First-principles data

Formula & Symmetry & Case & Theory & Remark & Result & lab value \\
\hline
VBr2 & P-3m1 & - & r2SCANh & not the ground state & magnetic moment 1.00 μB/atom & - \\
orthorhombic BaSrMnO4 & Pna21, no. 33 & - & PBE+U & - & largest atomic spin magnetic moment 2.900 Bohr magnetons & - \\
Ga5SbSe4Te5 & Cm & - & DFT (PBE) & doubtful: it includes the strain energy of another functional's geometry & E_form -0.27 eV per atom & - \\
hexagonal Zn2In2O5 & P63/mmc, no. 194 & +3% equibiaxial strain in (0001) & DFT (PBEsol) & - & unit cell dimension a 3.538 Å; cell parameter along the c axis 22.19 Å; calculated density 6.078 g/cm³; mean nearest-neighbour distance 2.039 Å; minimum distance from O to its nearest neighbors 1.953 Å; largest O–ligand distance in the first coordination shell 2.149 Å & unstrained Zn2In2O5 ((1,2)-type, P63/mmc): a = 3.376, c = 23.15 Å \\
cubic magnesium stannide & - & - & revPBE & - & N(E) within ~0.2 eV of EF 0.077 states/eV per atom & - \\
trigonal tin dioxide (SnO2) & P3221, no. 154 & - & PBE0@PBE & - & computed minimum vertical band gap 4.019 eV & SnO2 (P42/mnm): band gap 3.6 eV (bulk) \\
trigonal selenium (Se) & P3121, no. 152 & - & PBE+D3(BJ) & - & computed minimum vertical band gap 0.483 eV & smallest direct gap 1.95 eV (at an unstated temperature) \\
Co2Cu & I4/mcm & at 6 GPa & PET-OMat-S (machine-learned potential) & - & atomic volume 11.4 Å^3/atom & - \\
CsCl-type rhodium aluminide & - & at 7.5 GPa & DFT (PBEsol) & - & N(E) within ~0.2 eV of EF 0.245 states/eV per atom; mean Fermi velocity ⟨vF⟩ 6.032 10⁵ m/s; melting point 3003 K & RhAl (Pm-3m) at ambient pressure: melting point 2333 K (phase-diagram study by thermal analysis) \\
Mg4SnGe & P4/mmm & - & r2SCAN meta-GGA & - & lowest optical phonon frequency at Γ (imaginary shown as negative) 95.85 1/cm & - \\
hexagonal MoSSe & P-6m2, no. 187 & [11-20]–[1-100] shear strain: +6.75% & DFT-LDA & without LO-TO splitting & top zone-centre optical mode 463 1/cm & MoSSe (Janus 2H-type monolayer, P3m1): highest zone-centre phonon 444 cm⁻¹ (monolayer, 10 K, Raman) \\
tetragonal ordered Ge0.5Si0.5O2 & I-4, no. 82 & - & revPBE & - & computed energy gap 4.69 eV & - \\